Calculated properties

Experiment gives ZrSiO4 (I41/amd) a band gap of 6.5 eV (body-centred tetragonal, approximate). According to HSE06@PBE, tetragonal ZrSiO4 (I41/amd) has a computed bandgap of 6.89 eV. According to PBE+D3(BJ), monoclinic YCBr (C2/m) has a mean layer spacing of 9.743 Å. At the GGA-PBE level, orthorhombic LiFeF4 (Cmmm) (remark: not the ground state) shows a VRH shear modulus G of 29.67 GPa, a VRH-averaged elastic modulus E of 74.99 GPa, a maximum local spin moment of 4.165 Bohr magnetons, a ν_VRH of 0.264, a longitudinal sound velocity v_l (polycrystalline) of 5.247 km/s and an aggregate shear-wave velocity V_S of 2.971 km/s. At the PW91 level, a neutral F vacancy (site 2 of 3) in Mg3FeF8 (Cmmm) (24-atom cell) shows a computed largest gap near E_F of 1.390 eV and a computed HOMO-LUMO energy gap ΔE_HL of 0.000 eV. As measured, GaTe (C2/m) has an ionisation energy of 4.95 eV. At the PBE+D3+SOC level, a two-dimensional structure of hexagonal GaTe (P63/mmc) (3-layer stack) shows an ionization energy of 4.59 eV. At the rSCAN level, a two-dimensional structure of ε-InSe (2-layer stack) shows an ionization energy of 5.96 eV. At the rev-vdW-DF2 level, trigonal Pb3Si2C3 (P3m1) shows a cell parameter a of 3.263 Å, a c-axis length of 15.48 Å, a mass per unit volume of 8.305 g/cm³, a ⟨d_NN⟩ of 2.056 Å and a mean layer spacing of 15.48 Å. According to DFT-LDA, a (100) slab of beta-Sn (film thickness 8.7 Å) has a density of states N(E) averaged over approximately E_F ± 0.2 eV of 0.574 states/eV per atom. According to r²SCAN, a (001) slab of monoclinic Ni2GeSi (P21/m) (film thickness 11.5 Å) (remark: doubtful: it includes the strain energy of another functional's geometry) has an E_surf of 1.55 J m-2. At the PET-OMat-S (machine-learned potential) level, tetragonal RuCoSi2 (P4/mmm) shows a volume per atom of 11.8 Å^3/atom. According to RPBE, rhombohedral Ge2Sn3Si3 (R3m) (remark: doubtful: it includes the strain energy of another functional's geometry) has a ΔH_mix relative to GeSi3 (R3m) and GeSn3 (R3m) of 92.00 meV/atom. At the SCAN level, trigonal WRuSi (P31m) (remark: doubtful: the average over energy may be far from the value at the Fermi level itself, and can even change the other way) shows a density of states N(E) averaged over approximately E_F ± 0.4 eV of 0.791 states/eV per atom. At the PET-MAD-S 1.6 (machine-learned potential) level, the (001) surface of TiTa2Si6 (C222) (13.2 Å film) shows an E_surf of 2.32 J m-2. According to optB88-vdW, a (100) slab of orthorhombic Hg4ZnTe5 (Imm2) (film thickness 9.0 Å) has an E_vac − E_CBM of 3.95 eV. According to r²SCAN, tetragonal Sr2TiSnO6 (I4/m) has a formation energy of -2.96 eV atom⁻¹. At the PBE+D3(BJ) level, a two-dimensional structure of rhombohedral BiSbSe3 (R3m) (1-layer) shows a cleaving energy of 0.41 J m-2. According to PBEsol+D3(BJ), tetragonal Al4SbAs2P (P-42m) (remark: doubtful: it includes the strain energy of another functional's geometry) has a ΔH_mix relative to Al4Sb3P (P-43m) and Al4As3P (P-43m) of 21.65 meV/atom. At the HSE level, LiBeAs (P4/nmm) shows a computed E_g (direct) of 1.968 eV. At the GGA-PBEsol level, a substitutional N impurity at the O site in rhombohedral BaTiO3 (substituted fraction x = 1/21) shows a substitution energy of 5.17 eV. According to GGA-PBEsol, a (010) slab of diaspore (HAlO2) (Pnma) (film thickness 7.1 Å) has a film thickness measured between the outermost atomic centers of 6.191 Å and a shortest interatomic contact of 1.028 Å. According to GGA-PBEsol, the (001) surface of WGeSi (C2/m) (18.3 Å film) has a computed bandgap of 0.00 eV. As measured, bulk Sn3SSe5 (alloy, P-3m1) has an optical gap of 1.41 eV (300 K, piezoreflectance). At the DFT-LDA level, a two-dimensional structure of monoclinic Sn3SSe5 (Cm) (2-layer stack) shows a computed E_g (direct) of 0.665 eV. According to GGA-PBE, a (001) slab of tetragonal TiNiSi (P4/nmm) (film thickness 6.2 Å) has an electron work function of 3.40 eV. Experimentally, bulk MgTi2O5 (Cmcm) has a band gap of 3.6 eV (298 K). At the GGA-PBEsol level, the (001) surface of karrooite (MgTi2O5) (Cmcm) (5.0 Å film) shows a computed bandgap of 2.73 eV.